Computed values

Q: What does DFT (r2SCAN) give for Ta2Te (#129)?
A: The resistivity at 300 K of a square wire 8 nm wide in r2SCAN is 210.3 μΩ cm.

Q: What does r2SCAN+rVV10 give for ZnBeBr4 (I222)?
A: The density is 3.87 g/cm³, the energy above competing phases is 26 meV/atom and the cohesive energy is 2.96 eV/atom.

Task: estimate the r2SCAN+rVV10 result for KAuTe2 (#127).
Answer: holes' distance to the next band at their edge 0.18 eV, electrons' least distance to the next band, among the states near their edge 0.00 eV, holes' least distance to the next band, among the states near their edge 0.12 eV, mean mass of the heavier carrier 1.10 mₑ and contrast between the electrons' and the holes' directions 100.0

Q: What does hybrid DFT (HSE06) give for MgHfN2 (#141)?
A: The calculated band gap is 1.8 eV.

Q: What does r2SCAN+rVV10 give for Mg2Ga2Se2S3 (#164)?
A: The calculated band gap is 2.0 eV.

Task: estimate the DFT (r2SCAN) result for ZnBe(SeCN)4 (P-4).
Answer: static dielectric constant 4

Q: What does r2SCAN+rVV10 give for Lu3Cu4Si4 (Immm)?
A: The formation energy is -0.7 eV per atom.

Task: estimate the DFT (r2SCAN) result for Cs3Hg6Sn4F23 (#12).
Answer: formation energy -2.4 eV per atom

Q: What does DFT (r2SCAN) give for TlAgTe2 (#119)?
A: The volume is 33 Å³ per atom.
Measurements on it find a volume of 29.23 Å³/atom (diffraction).

Task: estimate the r2SCAN+rVV10 result for Cs2LiAlBr6 (#225).
Answer: formation energy -1.7 eV per atom

Task: estimate the PBEsol, from the optical spectrum result for LiPtSb (#216) (wavelength: 633, thickness: 10).
Answer: plasma energy of the free electrons 7.04 eV

Q: What does DFT (r2SCAN) give for Tl2HfSe3 (#11)?
A: The electronic permittivity is 9.31.

Q: What does r2SCAN+D4 give for antimony sulfobromide (#62)?
A: The density is 4.76 g/cm³ and the energy above competing phases is -40 meV/atom.
Experiment gives it a density of 4.94 g/cm³ (298 K, X-ray).

Q: What does DFT (r2SCAN) give for monoclinic scandium oxyfluoride (#14)?
A: The net magnetic moment is 0.0 μB per atom.

Task: estimate the r2SCAN+rVV10 result for NaTlO (#62).
Answer: net magnetic moment 0.0 μB per atom

Q: What does hybrid DFT (HSE06) give for tantalum dioxyfluoride (#51)?
A: The static dielectric constant is 33.
Experiment gives TaO2F (alloy, Pm-3m) a static permittivity of 60 (film, impedance analyser).

Q: What does DFT (r2SCAN) give for La4Y2O6Te3 (#139)?
A: The volume is 21 Å³ per atom.

Task: estimate the r2SCAN+rVV10 with independent particles and r2SCAN+rVV10's gap, where absorption reaches 1 per μm result for Cs2PoI6 (#225) (remark: by direct transitions alone, 0.34 eV above the indirect gap).
Answer: photon energy at which absorption reaches 1 per μm 2.03 eV

Q: What does DFT (r2SCAN) give for AgBe3ScS5 (#156)?
A: The volume is 17 Å³ per atom.

Task: estimate the DFT (r2SCAN) result for CuAl5Se8 (F-43m).
Answer: volume 21 Å³ per atom

Task: estimate the DFT (r2SCAN) result for Ga6S7 (#156).
Answer: electronic permittivity 5.66, lowest optical vibration at Γ 7 cm⁻¹ and highest vibration at Γ, with the longitudinal shift 450 cm⁻¹

Task: estimate the r2SCAN+rVV10 result for YGe3 (#63).
Answer: density 6.23 g/cm³, cohesive energy 4.64 eV/atom and states at Fermi level 0.287 per eV per atom

Q: What does DFT (r2SCAN) give for La2Hf3O9 (#26)?
A: The net magnetic moment is 0.0 μB per atom.

Task: estimate the DFT (r2SCAN) result for V2Fe4H (#123).
Answer: largest atomic moment 2.50 μB, magnetisation 1.12 T and size of the spin polarisation at Fermi level 5 %